{"compound": "SrHfO₃", "space_group": "P4/mbm", "method": "HSE06@PBE", "calculated minimum direct energy gap [eV]": 5.705, "measured": "SrHfO3 (Pnma): band gap 6.1 eV (film, spectroscopic ellipsometry)"}
{"compound": "Al₃InAs₄", "space_group": "P-43m", "system": "with the lattice vectors of InGa₃As₄", "method": "PBE+D3", "calculated minimum direct energy gap [eV]": 1.221}
{"compound": "SnSe₂", "system": "nanosheet", "method": "optB88-vdW", "calculated minimum direct energy gap [eV]": 1.055}
{"compound": "AuScSSe", "space_group": "Pmm2", "method": "PBE+D3(BJ)", "calculated minimum direct energy gap [eV]": 0.799}
{"compound": "LaYO₃", "space_group": "P3m1", "method": "HSE06@PBE", "calculated minimum direct energy gap [eV]": 6.225}
{"compound": "AlBN₂", "space_group": "P3m1", "system": "(0001) in-plane biaxial strain of -1.5%", "method": "DFT-HSE06", "calculated minimum direct energy gap [eV]": 6.588}
{"compound": "AlBNP", "space_group": "P3m1", "system": "-3% equibiaxial strain in (0001), other strain components zero", "method": "DFT-PBEsol", "calculated minimum direct energy gap [eV]": 1.318}
{"compound": "rock-salt AgCl", "space_group": "Fm-3m", "system": "+3% biaxial strain in the (110) plane, other dimensions held", "method": "GW (G₀W₀@PBE)", "calculated minimum direct energy gap [eV]": 4.228, "measured": "unstrained AgCl (Fm-3m): smallest direct gap 5.1 eV (roughly, at an unstated temperature, from the absorption edge)"}
{"compound": "LiCr₃O₈", "space_group": "Pnnm", "system": "spins antiparallel between neighbouring (001) planes", "method": "DFT-r2SCAN", "calculated minimum direct energy gap [eV]": 1.417}
{"compound": "BeCdO₂", "space_group": "P3m1", "method": "DFT-HSE06", "calculated minimum direct energy gap [eV]": 0.548}
{"compound": "HfZrO₄", "space_group": "Pmmn", "system": "shear strain of +4.5% between the [100] and [001] directions", "method": "vdW-DF2", "calculated minimum direct energy gap [eV]": 4.258}
{"compound": "PTaO₄", "space_group": "Cmmm", "system": "with the lattice vectors of AsTaO₄", "method": "DFT-r2SCAN", "calculated minimum direct energy gap [eV]": 1.089}
{"compound": "LaAgOS", "space_group": "P3m1", "method": "DFT-HSE06", "calculated minimum direct energy gap [eV]": 1.071}
{"compound": "CsO", "space_group": "Immm", "system": "+3% [001] uniaxial strain, lateral dimensions fixed", "method": "DFT-PBE", "calculated minimum direct energy gap [eV]": 1.666}
{"compound": "Sc₂Ge₂Te₅", "space_group": "P-3m1", "system": "-3.6% [0001] uniaxial strain, lateral dimensions fixed", "method": "vdW-DF", "calculated minimum direct energy gap [eV]": 0.535}
{"compound": "anti-Ruddlesden–Popper Ca4As2O", "space_group": "I4/mmm", "system": "-1% uniaxial strain along [001]", "method": "DFT-PBE", "calculated minimum direct energy gap [eV]": 1.410}
{"compound": "Ruddlesden-Popper Sr2ZrO4", "space_group": "I4/mmm", "system": "+0.5% uniaxial strain along [110]", "method": "HSE06@PBE", "calculated minimum direct energy gap [eV]": 5.301}
{"compound": "Ge₂SSe", "system": "nanosheet", "method": "DFT-PBEsol", "calculated minimum direct energy gap [eV]": 1.036}
{"compound": "SrZrO₃", "space_group": "Pnma", "system": "(001) in-plane biaxial strain of +2.25%", "method": "HSE06@PBE", "calculated minimum direct energy gap [eV]": 5.566}
{"compound": "Rb2Mg2SbBi", "space_group": "P4mm", "system": "on the lattice of K2Mg2SbBi", "method": "PBEsol+D3", "calculated minimum direct energy gap [eV]": 1.089}
{"compound": "rhombohedral double perovskite Ba₂BiTaO₆", "method": "PBE+U", "calculated minimum direct energy gap [eV]": 2.590, "measured": "Ba2BiTaO6 (R-3): band gap 3.2 eV (film, 40 nm, optical absorption)"}
{"compound": "InN", "method": "r²SCAN+D3(BJ)", "remark": "doubtful: the gap is so narrow that the bands may be crossed or inverted", "calculated minimum direct energy gap [eV]": 0.088, "measured": "band gap 0.7 eV (300 K, direct)"}
{"compound": "HfSnO₄", "space_group": "R-3m", "method": "HSE06@PBE", "calculated minimum direct energy gap [eV]": 4.541}
{"compound": "Cd₂SeS", "space_group": "P-4m2", "method": "DFT-HSE06", "calculated minimum direct energy gap [eV]": 1.809}